DFT results

Q: What does PBE+D3 give for BaCaMg4Sb4 (space group P2/m)?
A: The calculated smallest direct gap is 1.008 eV.

Q: What does HSE03 give for a two-dimensional structure of ordered MoSe0.5S1.5 (strained +0.8% along both in-plane axes)?
A: The calculated smallest direct gap is 2.071 eV.

Q: What does HSE06@PBE give for BN (space group Fmm2) (-3% [001] uniaxial strain, lateral dimensions fixed)?
A: The calculated smallest direct gap is 6.004 eV.
Experimentally, BN (hexagonal (layered), P63/mmc) has a smallest direct gap of 6.42 eV (film, 300 K, photocurrent excitation spectroscopy).

Task: estimate the RPBE result for ordered ZnTe0.5Se0.5 (space group P-4m2) (+1% biaxial strain parallel to (100), zero out-of-plane strain).
Answer: calculated smallest direct gap 0.851 eV
In experiments on unstrained ZnTe0.5Se0.5 (alloy, F-43m), the band gap is 2.12 eV.